Simulation summary

Q: What does PBEsol give for Cd4HgSe5 in R3m?
A: The volume is 28.3 Å³/atom.

Q: What does PET-OMat-S+D3(BJ) (machine-learned potential) give for In3GaSe2S2 in R3m (+1% biaxial strain in the (0001) plane)?
A: The volume is 26.8 Å³/atom.

Q: What does HSE06 give for Zr2TiNi in P4/mmm?
A: The volume is 18.1 Å³/atom.

Task: estimate the vdW-DF2 result for In2GaP3 in I-4m2 (-2.25% biaxial strain in the (001) plane).
Answer: volume 26.2 Å³/atom

Q: What does PET-OMat-S (machine-learned potential) give for Pd7Ti in Fm-3m (under biaxial strain of -1.5% in the (001) plane)?
A: The volume is 15.1 Å³/atom.

Task: estimate the LDA result for ordered Mg0.5Cd0.5O in R-3m (under biaxial strain of -1% in the (0001) plane).
Answer: volume 10.7 Å³/atom

Q: What does r2SCAN give for HgAgNaGeSSe3 in P1 (under biaxial strain of +2% in the (010) plane)?
A: The volume is 26.8 Å³/atom.

Task: estimate the PET-OMat-S (machine-learned potential) result for GaPdSc in P-6m2.
Answer: volume 17.7 Å³/atom

Q: What does PBEsol give for TiAl3-type InPd3 in I4/mmm (+1.5% [110] uniaxial strain)?
A: The volume is 15.7 Å³/atom.

Q: What does PET-OMat-S (machine-learned potential) give for ordered BeS0.5Se0.5 in I-42d (under 15 GPa pressure)?
A: The volume is 13.8 Å³/atom.

Q: What does MS0 give for IrRuGe4 in P4/mmm?
A: The volume is 16.8 Å³/atom.

Q: What does PBEsol give for AgCu3Cs4 in Pmm2 (under biaxial strain of -1% in the (001) plane)?
A: The volume is 37.2 Å³/atom.

Q: What does rev-vdW-DF2 give for In4Cu2SbPTe4 in C222?
A: The volume is 30.6 Å³/atom.

Q: What does SevenNet-0 (machine-learned potential) give for RuFe2Nb9 in C2/m?
A: The volume is 16.9 Å³/atom.

Q: What does r2SCAN give for LaBN2 in R-3m (under biaxial strain of -0.75% in the (10-10) plane)?
A: The volume is 16.6 Å³/atom.
In the lab, unstrained LaBN2 (P-1) shows a volume of 12.64 Å³/atom (diffraction).

Q: What does OFR2 give for Ni2ReTi3 in P4/mmm?
A: The volume is 13.8 Å³/atom.

Task: estimate the EAM (force field) result for AgTi in Pmma (under biaxial strain of -1.2% in the (010) plane).
Answer: volume 17.5 Å³/atom
Measurements on unstrained AgTi (P4/mmm) find a volume of 17.17 Å³/atom (diffraction).

Q: What does PET-MAD-S 1.6 (machine-learned potential) give for Ga2AgZr in P4/mmm (under 1.5 GPa pressure)?
A: The volume is 17.2 Å³/atom.

Task: estimate the LDA result for V5Ni in Cmmm.
Answer: volume 12.2 Å³/atom

Task: estimate the PBEsol result for AuCs3C4N4 in R3c.
Answer: volume 24.8 Å³/atom

Task: estimate the MACE-MPA-0 (machine-learned potential) result for Cu4Zn5 in I4/mmm.
Answer: volume 13.1 Å³/atom

Task: estimate the HSE06 result for Be2Ge2P3Sb in C2.
Answer: volume 19.1 Å³/atom

Task: estimate the LDA result for SnGe2C2 in Imm2.
Answer: volume 15.2 Å³/atom

Task: estimate the LDA result for InGaSb2 in P-4m2.
Answer: volume 30.7 Å³/atom

Task: estimate the AM05 result for ordered Cd0.5Zn0.5In2O4 in R3m (under biaxial strain of -0.8% in the (0001) plane).
Answer: volume 13.4 Å³/atom

Task: estimate the r2SCAN+D3(BJ) result for Mg4CsPAs2 in P4/mmm (under 3 GPa pressure).
Answer: volume 23.7 Å³/atom

Task: estimate the CHGNet 0.3.0 (machine-learned potential) result for L12 TiPd3 in Pm-3m (-1.5% uniaxial strain along [111]).
Answer: volume 15.1 Å³/atom
Measurements on unstrained TiPd3 (Pm-3m) find a volume of 13.94 Å³/atom (diffraction).

Q: What does r2SCAN give for ZnNbTiHf in P4mm?
A: The volume is 17.7 Å³/atom.

Task: estimate the HSE06+D3(BJ) result for GaInTe3 in Cmc21.
Answer: volume 30.3 Å³/atom

Task: estimate the PBEsol result for PbCdAg2S2Se2 in Fmm2.
Answer: volume 26.1 Å³/atom

Task: estimate the PBEsol result for Zn3FeTi2 in R-3m (remark: doubtful).
Answer: volume 13.8 Å³/atom

Task: estimate the r2SCAN result for ordered In0.75Ga0.25P in R3m.
Answer: volume 24.4 Å³/atom